Calculated properties

Calculations on Y2InO [R-3m] with SG4 yield a volume of 20 Å³ per atom. With optB88-vdW, we obtain for TaMnIr2 [P4/mmm, #123] a density of electronic states g(E) within roughly 0.4 eV on either side of the Fermi level of 0.765 states/eV per atom, a spin polarization P close to the Fermi level of -29.24 % and a max. atomic spin moment ms of 1.906 μ_B. Calculations on GeSi3 [R-3] (+1% uniaxial strain along [0001]) with r2SCAN yield a density of electronic states g(E) within roughly 0.2 eV on either side of the Fermi level of 0.061 states/eV per atom, a ΔE vs. the undeformed cell of 0.886 meV per atom and a σ (uniaxial, tension positive) of 1.607 GPa. Calculations on TaMoB2 [C2, #5] with HSE06 yield a calculated energy band gap of 0.0 eV. Calculations on InGa5Al2Sb8 [R3m, #160] with PET-OMAD-S (machine-learned potential) yield a minimum optical phonon frequency ω_min at the Γ point (imaginary modes negative) of 21.41 cm^-1, an average κL at 300 K of 11.18 W/(m·K), a κL perpendicular to c at 300 K of 12.91 W/(m·K), a phonon thermal conductivity along the c-axis at 300 K of 7.725 W/(m·K) and an average lattice thermal conductivity of the isotopically pure crystal at 300 K of 11.32 W/(m·K). With PBEsol, we obtain for MgCdZn2O4 [P-42m, #111] a bulk modulus B of 127 GPa. With HSE06, we obtain for ZrAuHg4 [P6/mmm, #191] a volume of 21 Å³ per atom. With BEEF-vdW, we obtain for CrB-type tantalum monoboride a volume of 11 Å³ per atom. As measured, TaB (Cmcm) has a volume of 11.21 Å³/atom (diffraction). Calculations on RaAuSF [P4/nmm, #129] with HSE12s yield a volume of 22 Å³ per atom. With DD-r2SCANH, we obtain for Li2PbGeS4 [I-42m, #121] a calculated smallest valence-to-conduction band gap at the same k-point of 3.403 eV. With r2SCAN, we obtain for Mg2AuGaSe4 [I-42m] (at 6 GPa) a calculated energy band gap of 1.7 eV. Calculations on lithium tetraiodoaluminate [I-4, #82] (-1.5% (100) biaxial strain) with HSE06 yield a unit cell dimension c of 11.22 Å, a density ρ of 3.496 g cm⁻³, an average nearest-neighbour interatomic distance of 2.589 Å, a d_min(I–first shell) of 2.549 Å, a longest I–X distance (X = first-shell neighbor) of 2.791 Å and a relative change in the (100) interplanar spacing of 1.618 %. Calculations on tungsten disulfide [P6_3/mmc, #194] (lattice fixed to that of WSe2) with LDA yield a calculated energy band gap of 0.5 eV. When unstrained WS2 (2H, P63/mmc) is measured, the band gap is 1.35 eV (single crystal, 300 K, indirect, optical absorption). With PET-OMat-S (machine-learned potential), we obtain for HfCo2Ag [P4/mmm, #123] (remark: without LO-TO splitting) a highest optical phonon frequency at Γ of 233 cm^-1. Calculations on Cd3SeTe2 [I-4m2] with r2SCAN yield a cell length a of 4.546 Å, a unit cell dimension c of 19.17 Å, a density ρ of 5.628 g cm⁻³, an average nearest-neighbour interatomic distance of 2.758 Å and an avg. distance from Cd to its 4 NNs of 2.780 Å. Calculations on Zr2Ti3Ir [R-3m, #166] with HSE06 yield a volume of 18 Å³ per atom.